{"compound": "HfWNb2Si4", "space_group": "Pmmm", "system": "P = 20 GPa", "method": "revPBE", "density of states within about 0.2 eV of the Fermi level [states/eV per atom]": 0.470}
{"compound": "ScVFe4", "space_group": "P-3m1", "method": "GGA-PBE", "lattice constant a [Å]": 4.786, "lattice constant c [Å]": 7.827}
{"compound": "CaPbAl4Se8", "space_group": "P422", "method": "revPBE", "mean electron effective mass [m_e]": 0.39}
{"compound": "Ga3SbN4", "space_group": "P3m1", "system": "in the Ga3AlN4 lattice", "method": "r2SCAN+SOC", "calculated band gap [eV]": 0.0}
{"compound": "wurtzite GaN", "space_group": "P63mc", "system": "+1.2% equibiaxial strain in (0001)", "method": "GGA-PBE", "energy relative to the unstrained cell [meV/atom]": 3.997, "mean in-plane stress, positive in tension [GPa]": 4.562}
{"compound": "HfSnS4", "space_group": "P-4m2", "method": "GGA-PBE", "remark": "doubtful: it includes the strain energy of another functional's geometry", "formation energy [eV/atom]": -0.8}
{"compound": "RuNb3O8", "space_group": "Immm", "method": "GGA-PBEsol", "density of states within about 0.4 eV of the Fermi level [states/eV per atom]": 0.270}
{"compound": "Sr2TiSnO6", "space_group": "P4/mmm", "system": "on the lattice of Ba2TiSnO6", "method": "r2SCANh", "calculated smallest direct gap [eV]": 3.484}
{"compound": "Al3PAs2", "space_group": "Cmc21", "system": "[010] axis strained uniaxially by -1.5%", "method": "PET-OMat-S (machine-learned potential)", "energy relative to the unstrained cell [meV/atom]": 1.825, "uniaxial stress, positive in tension [GPa]": -1.708}
{"compound": "zinc-blende ScN", "space_group": "F-43m", "method": "MS2", "remark": "without LO-TO splitting", "highest zone-center phonon frequency [cm-1]": 507, "lab value": "ScN (Fm-3m): highest zone-centre phonon 340.7 cm⁻¹ (film, spectroscopic ellipsometry)"}
{"compound": "WTi2ReS8", "space_group": "P-6m2", "method": "PBE+rVV10L", "largest spin moment on one atom [μB]": 0.422}
{"compound": "Cd7Si", "space_group": "P4/mmm", "method": "GGA-PBEsol", "density of states within about 0.2 eV of the Fermi level [states/eV per atom]": 0.350}